[MACE-MPA-0+D3(BJ) (machine-learned potential)] tetragonal KNa4CuO2Se (P4/mmm), +3% uniaxial strain along [001]: volume per atom = 21.2 Å³ per atom
[PET-OMAD-S (machine-learned potential)] reidite (ZrSiO4) (I41/a): volume per atom = 9.8 Å³ per atom; vs experimental value: volume = 9.81 Å³/atom (diffraction)
[HSE06] MgCd2Zn2O5 (R3m): volume per atom = 13.6 Å³ per atom
[revTPSS] AuIn2 (Fm-3m), -0.75% uniaxial strain along [110]: volume per atom = 23.3 Å³ per atom; vs experimental value: unstrained AuIn2 (Fm-3m): volume = 22.91 Å³/atom (diffraction)
[HSE06] Na2AuCl (Fm-3m): volume per atom = 23.6 Å³ per atom
[PET-OMAD-S (machine-learned potential)] pyrite-type PbO2 (Pa-3): volume per atom = 13.0 Å³ per atom; vs experimental value: PbO2 (P42/mnm): volume = 13.88 Å³/atom (diffraction)
[SevenNet-l3i5 (machine-learned potential)] CdSc2O4 (P-42m): volume per atom = 17.1 Å³ per atom
[r2SCAN+D3(BJ)] cubic Ba3MgO (Pm-3m): volume per atom = 34.9 Å³ per atom
[LDA] rhombohedral GaAl3P2Bi2 (R3m): volume per atom = 25.0 Å³ per atom
[LDA] monoclinic In4Sn (C2/m): volume per atom = 25.1 Å³ per atom
[r2SCAN+SOC] Sc2AlGaN4 (C2/m): volume per atom = 10.1 Å³ per atom
[r2SCAN+SOC] tetragonal ScAuAg2 (P4mm): volume per atom = 18.3 Å³ per atom
[PBEsol] cubic Nb6TeSe (Pm-3): volume per atom = 17.2 Å³ per atom
[PET-OMat-S (machine-learned potential)] orthorhombic B5N3PAs (Imm2), at 8 GPa: volume per atom = 8.1 Å³ per atom
[LDA] Cs3RbPd2Te4 (C2), at 2 GPa: volume per atom = 32.7 Å³ per atom
[r²SCAN] trigonal CsK2I3 (P-3m1): volume per atom = 49.0 Å³ per atom
[rVV10] trigonal InGaSSe (P3m1): volume per atom = 26.3 Å³ per atom
[SCAN+rVV10] trigonal TiAs2O6Br2 (P-3): volume per atom = 16.6 Å³ per atom
[PBEsol] Cs3La3TeS5 (Cm): volume per atom = 33.1 Å³ per atom
[HSE06] hexagonal Mg3La3Zn2Al (P-62m): volume per atom = 26.1 Å³ per atom
[HSE06+D3(BJ)] Hf2TiSe6 (P-3m1): volume per atom = 22.6 Å³ per atom
[PBEsol] orthorhombic Ag2HgPbS2Se2 (Fmm2): volume per atom = 26.3 Å³ per atom
[optPBE-vdW] orthorhombic ZrV2GaN (Cmcm): volume per atom = 13.7 Å³ per atom
[r2SCAN+D3(BJ)] rhombohedral RaSrO2 (R-3m): volume per atom = 19.9 Å³ per atom